Calculated properties

| Crystal | Space group | System | Theory | Remark | Result | observed |
|---|---|---|---|---|---|---|
| Be₂Hg₂MgS₅ | I4̄m2 | - | PET-OMat-S (machine-learned potential) | - | atomic volume 20.6 Å³/atom | - |
| AlScAgLiS₄ | I4̄ | - | hybrid DFT (HSE06) | - | K0 50 GPa | - |
| GaKC₂O₆ | R3̄ | - | MN15 | - | calculated band gap Eg 8.21 eV | - |
| Pt₂SnHfSe₈ | P2/m | - | rev-vdW-DF2 | doubtful: the gap is so narrow that the bands may be crossed or inverted | calculated direct band gap 0.453 eV | - |
| ZrNb4Co | P4/mmm | - | SevenNet-l3i5 (machine-learned potential) | - | heat of formation 0.00 eV per atom | - |
| PbAlNi | F4̄3m | - | hybrid DFT (HSE06) | - | calculated band gap Eg 0.00 eV | - |
| Ti₂Si | I4/mcm | - | hybrid DFT (HSE06) | - | C33 336.4 GPa; C44 121.3 GPa; Hill-averaged Poisson ratio 0.216; longitudinal acoustic velocity (polycrystalline average) 8.235 km s⁻¹; shear sound speed (polycrystalline) 4.956 km s⁻¹; Debye temperature (elastic) 657.9 K | - |
| orthorhombic RuSrO₃ | - | +2.25% shear, axes [100] and [010] | DFT (PBEsol) | - | average DOS within approximately ±0.4 eV of the Fermi level 0.833 states/eV per atom; energy relative to the unstrained structure 1.207 meV/atom; shear stress component 1.459 GPa | - |
| PtRu₇ | Fmm2 | - | DFT (r2SCAN) | - | unit-cell edge length a 5.433 Å; b-axis length 8.599 Å; lattice constant c 9.415 Å; mass per unit volume 13.63 g/cc; average nearest-neighbour interatomic distance 2.646 Å; shortest Ru–neighbor distance in the first coordination shell 2.640 Å | - |
| In4CaBi2 | C2/m | - | DFT (LDA) | doubtful: it includes the strain energy of another functional's geometry | heat of formation -0.18 eV per atom | - |
| cubic ZrPbO₃ | - | - | hybrid DFT (HSE06) | - | calculated direct band gap 3.412 eV | - |
| GeC | R3m | lattice parameters set to SiC values | DFT (r2SCAN) | - | reciprocal of the direction-averaged inverse hole effective mass 0.499 m0 | - |
| beta-V₂Zn₂O₇ | C2/m | - | hybrid DFT (HSE06) | - | unit-cell edge length a 6.914 Å; b-axis length 8.414 Å; lattice constant c 4.998 Å; mass per unit volume 4.141 g/cc; average nearest-neighbour interatomic distance 1.749 Å; conventional unit-cell parameter β 108.1 deg | - |
| NiCoPt₁₀ | P2/m | - | DFT (r2SCAN) | not the ground state | mass per unit volume 19.09 g/cc; average nearest-neighbour interatomic distance 2.657 Å; unit-cell edge length a 5.416 Å; b-axis length 4.703 Å; lattice constant c 7.190 Å; conventional unit-cell parameter β 100.8 deg | - |
| WRe₄Ta₂ | C2/m | - | DFT (r2SCAN) | - | Debye temperature (elastic) 377.1 K | - |
| mazorite (Ba₃P₂O₈) | - | - | hybrid DFT (HSE06) | - | calculated band gap Eg 7.05 eV | - |
| CrVB₂ | Amm2 | (001) biaxial strain, ε∥ = +2.25%, ε⊥ = 0 | revTPSS | - | average DOS within approximately ±0.2 eV of the Fermi level 0.588 states/eV per atom; average Fermi velocity 3.343 10⁵ m/s | - |
| Ge₃Si | P2₁/m | under biaxial strain of -1% in the (001) plane | CHGNet 0.3.0 (machine-learned potential) | - | atomic volume 22.7 Å³/atom | - |
| PtNb₃O₈ | Cm | - | hybrid DFT (HSE06) | - | calculated band gap Eg 0.00 eV | - |
| BiRb₃As₆Se₁₂ | P3̄ | - | DFT (PBEsol) | - | heat of formation -0.42 eV per atom | - |
| IrSi | P2₁/c | under biaxial strain of -2.4% in the (001) plane | DFT (r2SCAN) | - | atomic volume 13.5 Å³/atom | unstrained IrSi (Pnma): volume 13.99 Å³/atom (diffraction) |
| VCo3 | I4/mmm | - | DFT (PBEsol) | without LO-TO splitting | highest phonon wavenumber at q = 0 (without LO–TO splitting) 264 cm-1 | - |
| Al₂Se₃ | Pna2₁ | P = 1.5 GPa | hybrid DFT (HSE06) | - | calculated direct band gap 1.922 eV | Al2Se3 (defect wurtzite, P63mc) at ambient pressure: band gap 3.1 eV (300 K) |
| ZrHf₄Se₈Te₂ | P3m1 | P = 8 GPa | r2SCAN+rVV10 | - | calculated band gap Eg 0.00 eV | - |